## Cs₂KNiF₆ [#225]
r2SCAN meta-GGA results
remark: doubtful: the run may have ended in a false, metastable or unconverged electronic or spin state
unit cell dimension a: 8.964 Å
ρ_calc: 4.404 g/cm^3
mean nearest-neighbor separation: 2.234 Å
minimum distance between any two atoms: 1.914 Å
lab value: a = 8.93 Å (powder)

## LiThNSe [#166], Na-on-Li substitution, 1 in 8
r2SCAN meta-GGA results
unit cell dimension a: 4.090 Å
c-axis lattice parameter: 32.18 Å
average distance from the dopant site to its 7 nearest neighbors: 2.797 Å
volume change per atom: 1.625 %

## cubic Laves phase TaCo₂, La-on-Ta substitution, 1 in 8
r2SCAN meta-GGA results
unit cell dimension a: 6.833 Å
average distance from the dopant site to its 16 nearest neighbors: 2.954 Å
volume change per atom: 3.543 %

## Y5AgIn4 [P4/mmm], Cd substituting for In (14-fold site), 1 in 16
r2SCAN meta-GGA results
unit cell dimension a: 3.608 Å
c-axis lattice parameter: 19.95 Å
average distance from the dopant site to its 14 nearest neighbors: 3.447 Å
volume change per atom: -0.026 %

## gahnite (zinc aluminate), Pt-on-Al substitution, 1 in 8
HSE06 hybrid DFT results
unit cell dimension a: 8.170 Å
average distance from the dopant site to its 6 nearest neighbors: 2.097 Å
volume change per atom: 3.326 %

## Mn₈BeSn₁₅ [#44]
DFT (PBEsol) results
unit cell dimension a: 9.124 Å
b-axis length: 10.59 Å
c-axis lattice parameter: 9.146 Å

## Mg₃Nb₆O₁₁ [#164], Rh-on-Mg substitution (4-fold site), 1 in 6
DFT (PBEsol) results
unit cell dimension a: 6.032 Å
c-axis lattice parameter: 7.508 Å
average distance from the dopant site to its 4 nearest neighbors: 2.100 Å
volume change per atom: 1.004 %

## SrSn₄ [#15]
r2SCAN meta-GGA results
unit cell dimension a: 4.660 Å
b-axis length: 17.46 Å
c-axis lattice parameter: 7.126 Å

## ScGe₂ (scandium digermanide) [#63]
r2SCAN meta-GGA results
unit cell dimension a: 3.860 Å
b-axis length: 15.08 Å
c-axis lattice parameter: 3.789 Å
ρ_calc: 5.727 g/cm^3
mean nearest-neighbor separation: 2.678 Å
minimum distance between any two atoms: 2.533 Å

## Cs₂PtH₄ [#136]
HSE06 hybrid DFT results
unit cell dimension a: 6.203 Å
c-axis lattice parameter: 8.887 Å
ρ_calc: 4.515 g/cm^3
mean nearest-neighbor separation: 2.081 Å
minimum distance between any two atoms: 1.651 Å

## Ga4Al2N3P3 [R3]
r2SCAN meta-GGA results
unit cell dimension a: 6.030 Å
c-axis lattice parameter: 17.46 Å

## Ti₄Co₇Ge₆ [#229], Mo-on-Ti substitution, 1 in 8
r2SCAN meta-GGA results
remark: doubtful: the cells may be in different spin or electronic states, so their differences needn't come from the stated change
unit cell dimension a: 7.641 Å
average distance from the dopant site to its 12 nearest neighbors: 2.721 Å
volume change per atom: 2.002 %

## Ba2CN2BrI [Cm], O substituting for N (site 1 of 2), 1 in 8
DFT (PBEsol) results
unit cell dimension a: 10.63 Å
b-axis length: 4.824 Å
c-axis lattice parameter: 7.497 Å
average distance from the impurity site to its closest neighbour: 1.220 Å
volume change per atom: -1.351 %

## CrAuF6 [R-3]
r2SCAN meta-GGA results
unit cell dimension a: 4.981 Å
c-axis lattice parameter: 13.97 Å

## Sc₂Hf₃NbN₆ [#12], S-on-N substitution (site 1 of 2), 1 in 18
r2SCAN meta-GGA results
unit cell dimension a: 5.573 Å
b-axis length: 9.627 Å
c-axis lattice parameter: 5.548 Å
average distance from the dopant site to its 6 nearest neighbors: 2.449 Å
volume change per atom: 2.951 %

## AlSi₂O₆ [#21], Ge-on-Al substitution, 1 in 4
r2SCAN meta-GGA results
unit cell dimension a: 5.086 Å
b-axis length: 9.128 Å
c-axis lattice parameter: 5.729 Å
average distance from the dopant site to its 4 nearest neighbors: 1.725 Å
volume change per atom: -0.668 %

## Cd₆STe₅ [#156]
r2SCAN meta-GGA results
unit cell dimension a: 4.557 Å
c-axis lattice parameter: 22.37 Å

## ordered In₀.₇₅Al₀.₂₅P₀.₆₂₅Sb₀.₃₇₅ [#6], Ga-on-In substitution (site 5 of 6), 1 in 12
r2SCAN meta-GGA results
unit cell dimension a: 7.361 Å
b-axis length: 4.248 Å
c-axis lattice parameter: 14.16 Å
average distance from the dopant site to its 4 nearest neighbors: 2.487 Å
volume change per atom: -1.255 %

## Ta₃Ti₂V₂C₇ [#166]
r2SCAN meta-GGA results
unit cell dimension a: 3.078 Å
c-axis lattice parameter: 52.41 Å

## ordered MoSSe₀.₅Te₀.₅, 2D sheet
r2SCAN meta-GGA results
unit cell dimension a: 3.307 Å
b-axis length: 5.687 Å
thickness d from the bottommost to the topmost atom: 3.634 Å

## Y₃PtZn₂ [#164]
r2SCAN meta-GGA results
unit cell dimension a: 4.974 Å
c-axis lattice parameter: 6.142 Å
ρ_calc: 7.477 g/cm^3
mean nearest-neighbor separation: 3.006 Å
minimum distance between any two atoms: 3.002 Å

## ZnGeO3 [Pnma], Fe substituting for Zn, 1 in 8
r2SCAN meta-GGA results
unit cell dimension a: 5.084 Å
b-axis length: 7.307 Å
c-axis lattice parameter: 5.002 Å
average distance from the dopant site to its 4 nearest neighbors: 2.099 Å
volume change per atom: 0.321 %

## LaAuZnAs₂ [#156]
r2SCAN meta-GGA results
unit cell dimension a: 4.344 Å
c-axis lattice parameter: 6.981 Å

## Cd₅ZnS₃Te₃ [#8], Ga-on-Cd substitution (site 2 of 5), 1 in 15
r2SCAN meta-GGA results
unit cell dimension a: 16.11 Å
b-axis length: 4.361 Å
c-axis lattice parameter: 10.17 Å
average distance from the dopant site to its 4 nearest neighbors: 2.539 Å
volume change per atom: -0.265 %